We ran r²SCAN+D3(BJ) on Al<sub>2</sub>PAs in R3m, #160 (+0.5% biaxial strain in the (0001) plane) and found that its ΔE vs. the undeformed cell is 0.613 meV/atom and its mean biaxial stress (tension positive) is 0.939 GPa.
When Mn6GaSn in P-6m2 (-1.6% uniaxial strain along [0001]) is calculated with PBEsol, the mean strain normal to the load axis is 0.364 %.
We ran PBEsol on Ga2Al3NAs4 in I-4m2 and found that its theoretical density is 4.546 g/cm^3, its average nearest-neighbour interatomic distance is 2.307 Å, its cell length a is 3.859 Å, its lattice constant c is 26.20 Å and its mean distance between the nitrogen site and the 4 closest atoms is 2.055 Å.
We ran PBE on intermetallic Fe<sub>2</sub>Mo in P6<sub>3</sub>/mmc, #194 (remark: doubtful) and found that its theoretical density is 9.418 g/cm^3, its average nearest-neighbour interatomic distance is 2.442 Å, its cell length a is 4.662 Å, its lattice constant c is 7.781 Å and its mean distance between the molybdenum site and the 16 closest atoms is 2.782 Å. When it is measured, a = 4.745, c = 7.734 Å (powder).
When ThB6 in Pm-3m (-1.6% biaxial strain in the (001) plane) is calculated with r²SCAN+SOC, the V/N is 10 Å³ per atom. Experimentally, unstrained ThB6 (Pm-3m) has a volume of 9.94 Å³/atom (diffraction).
When NbMoN<sub>2</sub> (niobium molybdenum nitride) in P-3m1, #164 is calculated with r2SCAN, the electronic DOS in a window of about ±0.2 eV centered on the Fermi energy is 0.374 states/eV per atom.
When intermetallic RhCu in Pm-3m, #221 (at 12 GPa) is calculated with PW91, the electronic DOS in a window of about ±0.2 eV centered on the Fermi energy is 2.001 states/eV per atom and the average Fermi velocity is 2.683 10⁵ m/s.
We ran HSE06@PBE on Ga3Al3P2N4 in Cm and found that its calculated E<sub>g</sub> (direct) is 3.502 eV.
We ran r²SCAN+D3(BJ) on AuHO in Aem2, #39 (-2.4% biaxial strain in the (100) plane) and found that its conduction-band effective mass is 0.66 m0.
When Li<sub>3</sub>Ag<sub>2</sub>F<sub>5</sub> (lithium silver fluoride) in Immm, #71 is calculated with PET-MAD-S 1.6 (machine-learned potential), the formation energy is -2.3 eV/atom.
We ran PBEsol on intermetallic ScAg<sub>4</sub> in I4/m, #87 and found that its D(E<sub>F</sub>) is 0.357 states/eV per atom.
When GeSi<sub>2</sub> in C2/m, #12 (-3% biaxial strain in the (001) plane) is calculated with PET-MAD-S 1.6 (machine-learned potential) (remark: without LO-TO splitting), the maximum zone-center phonon frequency (no LO-TO splitting) is 526 cm⁻¹.